DFT results

When a neutral Zr vacancy (8-fold site) in Zr3GeO8 in I-42m (24-atom cell) is calculated with DFT (LDA), the theoretical maximum gap around the Fermi energy is 4.182 eV and the theoretical HOMO-LUMO energy gap ΔEHL is 0.000 eV.

We ran HSEsol on Cs3TeF in Pm-3m and found that its theoretical maximum gap around the Fermi energy is 2.750 eV and its theoretical HOMO-LUMO energy gap ΔEHL is 2.750 eV.

We ran WC on a neutral Sn-on-S antisite (next to 2 Hf and 1 Sn) in a sheet of Hf2SnS6 (27-atom cell) and found that its theoretical maximum gap around the Fermi energy is 0.346 eV.

When a substitutional Ag impurity at the Si site in orthorhombic GeSiO4 in Cmmm (-1.5% (001) epitaxial strain ({001} in tetragonal indexing), dopant fraction 1/8) is calculated with DFT (LDA), the theoretical maximum gap around the Fermi energy is 2.103 eV and the theoretical HOMO-LUMO energy gap ΔEHL is 0.000 eV.

We ran r2SCANh on a neutral Ti-on-Sn antisite (site 1 of 2) in orthorhombic Sn3TiO8 in C222 (periodic cell with 36 atoms) and found that its theoretical maximum gap around the Fermi energy is 3.822 eV and its theoretical HOMO-LUMO energy gap ΔEHL is 3.822 eV.

We ran PBEsol+U on a neutral vacancy on the O sublattice (site 2 of 4) in orthorhombic Ti2HfGeO8 in Cmm2 (periodic cell with 24 atoms) and found that its theoretical maximum gap around the Fermi energy is 1.017 eV and its theoretical HOMO-LUMO energy gap ΔEHL is 0.000 eV.

When a substitutional Re impurity at the Nb site in sulvanite copper niobium selenide (1 of 4 replaced) is calculated with DFT-PBEsol, the theoretical maximum gap around the Fermi energy is 0.745 eV and the theoretical HOMO-LUMO energy gap ΔEHL is 0.107 eV. Measurements on undoped Cu3NbSe4 (P-43m) find a band gap of 2.14 eV (powder, optical absorption).

We ran PBEsol+D3 on a neutral vacancy on the Ga sublattice in rhombohedral Al3GaO6 in R3 (periodic cell with 40 atoms) and found that its theoretical maximum gap around the Fermi energy is 4.493 eV and its theoretical HOMO-LUMO energy gap ΔEHL is 0.000 eV. In the lab, Al3GaO6 (alloy, R-3c) shows a band gap of 7.88 eV (film, XPS energy-loss onset).

We ran HSE06@PBE on cubic Ge3N4 (germanium(IV) nitride) in I-43d and found that its theoretical maximum gap around the Fermi energy is 3.364 eV and its theoretical HOMO-LUMO energy gap ΔEHL is 3.364 eV.

When a neutral Cd-on-Zn antisite (site 3 of 4) in monoclinic Zn4CdTe5 in Cm (periodic cell with 30 atoms) is calculated with HSE06@PBE, the theoretical maximum gap around the Fermi energy is 1.811 eV and the theoretical HOMO-LUMO energy gap ΔEHL is 1.811 eV.

When Mg substituting for Al (site 1 of 2) in Ga2AlAs3 in P1 (1 in 4) is calculated with DFT-PBEsol, the theoretical maximum gap around the Fermi energy is 0.597 eV and the theoretical HOMO-LUMO energy gap ΔEHL is 0.000 eV.

We ran DFT-HSE06 on a substitutional As impurity at the S site in tetragonal SnS2 (tin(IV) sulfide) in I4_1/amd (1 of 16 replaced) and found that its theoretical maximum gap around the Fermi energy is 0.336 eV, its theoretical HOMO-LUMO energy gap ΔEHL is 0.000 eV, its total magnetization of the cell is 1 μ_B and its largest local spin magnetic moment μ_spin is 0.292 μ_B. When undoped SnS2 (CdI2 type, P-3m1) is measured, the band gap is 2.22 eV (single crystal, 300 K, indirect, allowed transitions, optical absorption).